DFT results

When BaSeS (Cmcm) is calculated with r²SCAN+D3(BJ), the volume per atom is 30.2 Å³ per atom.
We ran PET-MAD-S 1.6 (machine-learned potential) on ordered BaZnSi0.5Sn0.5 (P-6m2, no. 187) and found that its volume per atom is 29.3 Å³ per atom.
When SrPb4Se5 (Immm) (on the lattice of SrSn4Se5) is calculated with LDA, the theoretical Eg^dir is 0.723 eV.
We ran HSE06+BSE on Cs2H2FCl3 (Fmm2, no. 42) (+1.2% uniaxial strain along [100]) and found that its lowest direct exciton binding energy is 1.020 eV, its lowest dipole-allowed exciton energy is 5.085 eV and its index of refraction n at a wavelength of 589 nm accounting for electron-hole attraction is 1.683.
When Zn2TiGe (P4/mmm, no. 123) is calculated with PET-MAD-S 1.6 (machine-learned potential), the volume per atom is 14.7 Å³ per atom.
When Tl2AsPF8 (C2, no. 5) is calculated with HSE06, the theoretical band-gap energy is 5.08 eV.
When CsGeSb (P3m1, no. 156) is calculated with PBEsol, the lowest optical phonon frequency at Γ (imaginary shown as negative) is 61.81 cm⁻¹.
We ran r2SCAN on MnVK2F6 (Fm-3m, no. 225) and found that its volume per atom is 14.3 Å³ per atom.
When ordered Mg0.125Cd0.25Zn0.625S (P3m1, no. 156) (on the lattice of MgCd2Zn5Se8) is calculated with r2SCAN, the average distance from each atom to its closest neighbor is 2.479 Å and the average distance from the S site to its 4 nearest neighbors is 2.522 Å.
When CuMoHf2 (P4/mmm, no. 123) (on the lattice of Hf2MoPt) is calculated with PBEsol, the mean density of states in a window of roughly ±0.2 eV centred on EF is 0.885 states/eV per atom, the mean Fermi velocity ⟨vF⟩ is 3.959 10⁵ m/s, the orientationally averaged unscreened plasma frequency is 4.990 eV, the ab-plane unscreened plasma frequency is 5.036 eV, the ωp ∥ c is 4.897 eV and the orientationally averaged ρλ figure of merit is 9.049 10⁻¹⁶ Ω m².
When Si4C3Ge (P-43m, no. 215) (at 4 GPa) is calculated with HSE12, the mean density of states in a window of roughly ±0.2 eV centred on EF is 0.043 states/eV per atom.
When AlZn2AgTe4 (I-42m, no. 121) (at 1.5 GPa) is calculated with PBEsol, the lowest optical phonon frequency at Γ (imaginary shown as negative) is 37.74 cm⁻¹.
We ran PBEsol+D3(BJ) on ordered Mg0.2Zn0.8S0.6Se0.4 (R3m, no. 160) (+3.6% uniaxial strain along [1-100]) and found that its volume per atom is 21.3 Å³ per atom.
We ran PET-MAD-S 1.6 (machine-learned potential) on SrHfV2O8 (P-3m1) and found that its G_VRH is 27.16 GPa, its E_VRH is 72.62 GPa, its c11 is 133.3 GPa, its c12 is 71.73 GPa, its c13 is 41.40 GPa and its c33 is 105.4 GPa.
We ran WC on ordered In0.75Al0.25P0.25As0.75 (R3m, no. 160) and found that its theoretical Eg^dir is 0.158 eV.
We ran N12-SX on In3AlAs3Sb (Pmm2) (at 1 GPa) and found that its theoretical band-gap energy is 0.67 eV.
We ran r2SCAN on Pt3TiZr2GeSi2 (Imm2, no. 44) (+2.25% shear strain between [010] and [001]) and found that its average distance from each atom to its closest neighbor is 2.562 Å, its shortest Ti–neighbor distance in the first coordination shell is 2.542 Å and its d_max from Ti to its first coordination shell is 2.554 Å.
When VInO4 (Cmcm) is measured, the volume is 13.53 Å³/atom (diffraction). We ran PBEsol+U on VInO4 (Cmcm, no. 63) and found that its volume per atom is 13.6 Å³ per atom.
When Zn7Mo (Fm-3m, no. 225) is calculated with PBEsol, the mean density of states in a window of roughly ±0.2 eV centred on EF is 0.299 states/eV per atom.
We ran SCAN on SrMg6InGa (P4mm) and found that its E_f is -0.22 eV/atom.
We ran r2SCAN on ordered Mg0.5Cd0.5SiP2 (I-4, no. 82) and found that its E_f is -0.41 eV/atom.
In the lab, Mg2SiO4 (forsterite, Pnma) shows a band gap of 8.4 eV (single crystal). We ran HSE06 on Mg2SiO4 (P-3m1, no. 164) and found that its theoretical Eg^dir is 6.684 eV.
When CuCaAs (P6_3/mmc, no. 194) is calculated with vdW-DF3-opt1 (remark: doubtful: the average over energy may be far from the value at the Fermi level itself, and can even change the other way), the mean density of states in a window of roughly ±0.2 eV centred on EF is 0.153 states/eV per atom.
When Al5In2As7 (I-4m2, no. 119) is calculated with PBEsol, the S-wave velocity of the polycrystalline material is 2.841 km s⁻¹ and the Debye temperature derived from elastic moduli is 325.6 K.